Computed values

We ran GW (G₀W₀@r2SCAN) on CuNbO$_3$ (space group C2/m, No. 12) and found that its calculated band gap is 2.29 eV. Experiment gives it an optical gap of 2.0 eV (at an unstated temperature).
We ran r²SCAN on CaIr4In2Sn4 (space group I-42m) and found that its quadrupole coupling size (Ir) is 227 MHz and its highest NQR line (Ir) is 124 MHz.